First-principles data

r²SCAN+D3(BJ) gives rhombohedral GaS (gallium(II) sulfide) [R$\bar{3}$m, No. 166] a calculated smallest direct gap of 2.103 eV. As measured, GaS (3-layer polytype, R-3m) has a band gap of 2.55 eV (film, room-temperature photoluminescence). MACE-MPA-0 (machine-learned potential) gives orthorhombic InAl$_{3}$AsBi$_{3}$ [Amm2, No. 38] a formation energy of -0.03 eV per atom. r2SCAN predicts that L12 MnPt3 [Pm-3m] (+1.6% biaxial strain in the (110) plane) has a density of 17.45 g/cm³, a mean distance to the nearest neighbour of 2.730 Å, a shortest distance from Pt to its first shell of neighbours of 2.730 Å, a longest distance from Pt to its first shell of neighbours of 2.809 Å and a strain normal to the (110) plane of -1.234 %. HSE12s gives monoclinic Au$_{2}$Ag$_{3}$ [C2/m, No. 12] a volume of 17.7 Å³ per atom. mBEEF gives BaSbAs [P21/m] a volume of 32.8 Å³ per atom. PBEsol predicts that tetragonal CuAgZnSiS$_{4}$ [I$\bar{4}$, No. 82] has a bulk modulus of 83 GPa. r2SCAN predicts that Cu2SnS3 [Imm2] has a volume of 20.0 Å³ per atom. In the lab, Cu2SnS3 (Cc) shows a volume of 20.11 Å³/atom (diffraction). PBEsol predicts that orthorhombic BaCdF$_{4}$ [Cmc2$_{1}$, No. 36] has a bulk modulus of 48 GPa.